Compound	Space group	Case	experiment	Method	Result
SnCaK2Te4	I-42m	-	-	hybrid DFT (HSE06)	calculated band gap 1.8 eV
Co4MgY	F-43m	double counting: fixed, kelvin: 600	-	PBEsol+DMFT at 600 K with a fixed double counting, paramagnetic	paramagnetic DMFT band gap 0.0 eV; mass renormalisation factor within DMFT 2.1; linear specific-heat coefficient γ (DMFT, per f.u.) 77.5 mJ/(mol K²); DMFT long-time local moment along one axis in the paramagnetic state, maximum over sites 0.6 μ_B; maximum instantaneous local moment along a single axis (DMFT) 1.53 μ_B
MoNb2Ti	Immm	-	-	DFT (r2SCAN)	calculated band gap 0.0 eV
Sn2Ga2SrNa	P63/mmc	spin-paired calculation	-	DFT (r2SCAN)	crystallographic density Dx 5.07 g/cm^3; cohesive energy Ec 2.92 eV atom⁻¹; DOS at EF 0.23 per eV per atom
fergusonite yttrium tantalate	C2/c	-	band gap = 5.0 eV (transmittance)	DD-r²SCANH with spin-orbit coupling	calculated band gap 6.7 eV
tungsten digermanide (WGe2)	I4/mmm	-	density = 12.1 g/cm³ (MoSi2 type, X-ray density, Ge-rich limit of homogeneity range, X-ray powder diffraction)	DFT (r2SCAN)	crystallographic density Dx 12.10 g/cm^3; signed distance to the hull of all other phases (positive above) 127 meV atom⁻¹; cohesive energy Ec 5.12 eV atom⁻¹; DOS at EF 0.19 per eV per atom
RhLiO2	Cmc21	spin-paired calculation	-	r²SCAN+U+rVV10	calculated band gap 1.8 eV
NaCuF4	Cmc21	-	-	r²SCAN+rVV10	total magnetic moment per atom 0.0 μ_B/atom
TiNbCo2	Fm-3m	-	-	DFT (r2SCAN)	crystallographic density Dx 7.68 g/cm^3; cohesive energy Ec 5.39 eV atom⁻¹; DOS at EF 0.914 per eV per atom
Zn4FeLa	P63/mmc	-	-	DFT (r2SCAN)	crystallographic density Dx 7.20 g/cm^3; signed distance to the hull of all other phases (positive above) 111 meV atom⁻¹; cohesive energy Ec 2.61 eV atom⁻¹; DOS at EF 0.53 per eV per atom
FeLiSe2	R3m	-	-	r²SCAN+rVV10	calculated smallest direct gap 0.73 eV
In2PdCa	Cmcm	-	-	DFT (PBE)	total magnetic moment per atom 0.0 μ_B/atom
CoAgCl3	R-3c	-	-	hybrid DFT (HSE06)	calculated smallest direct gap 3.81 eV
Bi2FeO2F4	Cmce	-	-	r²SCAN+U	atomic volume 13 Å3/atom
potassium magnesium hydride (KMgH3)	Pm-3m	start: HSE06	-	GW (G0W0 from HSE06)	calculated band gap 5.4 eV
uranyl oxide (UO3)	P4/mbm	-	UO3 (α): density = 7.44 g/cm³	DFT (r2SCAN)	crystallographic density Dx 6.53 g/cm^3; cohesive energy Ec 6.73 eV atom⁻¹
BiSrO3	I4/m	-	-	r²SCAN+rVV10	heat of formation -2.0 eV atom⁻¹
TiMn2NiO6	R3	-	-	r²SCAN+rVV10	largest atomic magnetic moment 3.91 μ_B; saturation magnetic polarisation Js 0.47 T; energy change from FM to the most stable non-FM ordering -56 meV per magnetic atom
CoCu2O3	Cmc21	-	-	DFT (r2SCAN)	largest atomic magnetic moment 2.56 μ_B; saturation magnetic polarisation Js 0.00 T; abs((N_↑ − N_↓)/(N_↑ + N_↓)) at EF 0.0 %; energy change from FM to the most stable non-FM ordering -4.2 meV per magnetic atom
Bi2AgCsFr4	R-3m	-	-	r²SCAN+rVV10	heat of formation -0.4 eV atom⁻¹
rubidium hydroxide (RbOH)	Ima2	-	RbOH (orthorhombic): formation enthalpy = -1.43 eV/atom (298 K)	DFT (r2SCAN)	heat of formation -1.4 eV atom⁻¹
Ag3Cu3Mn2O10	P-1	-	-	r²SCAN+U	largest atomic magnetic moment 2.66 μ_B; saturation magnetic polarisation Js 0.00 T; energy change from FM to the most stable non-FM ordering -38 meV per magnetic atom
Si2O3Br2	R3	-	-	DFT (r2SCAN)	heat of formation -2.2 eV atom⁻¹
NiZrB4	P-62m	-	-	DFT (PBE)	heat of formation -0.4 eV atom⁻¹
calcium sulphate (CaSO4)	I-42m	-	CaSO4 (anhydrite, Cmcm): formation enthalpy = -1434.5 kJ/mol (298 K)	hybrid DFT (HSE06)	heat of formation -2.3 eV atom⁻¹
HeCdV2O6	C2/m	-	-	r²SCAN+rVV10	crystallographic density Dx 4.08 g/cm^3; signed distance to the hull of all other phases (positive above) 24 meV atom⁻¹; cohesive energy Ec 4.91 eV atom⁻¹
AuIrF6	P-1	-	-	DFT (r2SCAN)	largest atomic magnetic moment 0.60 μ_B; saturation magnetic polarisation Js 0.20 T; energy change from FM to the most stable non-FM ordering 3 meV per magnetic atom
vacancy-ordered double perovskite cesium hexabromoplatinate	Fm-3m	gap: HSE06, wavelength: 589, thickness: 500	-	r²SCAN+rVV10	calculated Kane energy parameter of the lowest vertical band-to-band transition 0.00 eV
FeMnCs2Cl6	C2/m	-	-	r²SCAN+rVV10	largest atomic magnetic moment 4.38 μ_B; saturation magnetic polarisation Js 0.22 T; energy change from FM to the most stable non-FM ordering -43.3 meV per magnetic atom
SnFeF6	R-3	-	volume = 14.09 Å³/atom (diffraction)	DFT (r2SCAN)	atomic volume 14 Å3/atom
TiPdGe	P-62m	-	volume = 15.52 Å³/atom (293 K, diffraction)	DFT (r2SCAN)	atomic volume 16 Å3/atom
Al3PtNi2Hf3	P-62m	-	-	DFT (r2SCAN)	total magnetic moment per atom 0.0 μ_B/atom